Simulation summary

Formula & Symmetry & System & Functional & Result & experiment \\
\hline
AlN (aluminum nitride) & - & at 5 GPa & GGA-PBEsol & incompressibility 221 GPa & AlN (wurtzite, P63mc) at ambient pressure: bulk modulus = 210 GPa (300 K, adiabatic, derived from single-crystal stiffnesses) \\
RbH (rubidium hydride) & Fm$\bar{3}$m, No. 225 & using the CsH cell parameters & HSE06@PBE & calculated smallest direct gap 3.842 eV & unstrained RbH (Fm-3m): optical gap = 4.91 eV (at an unstated temperature, by optical transmission) \\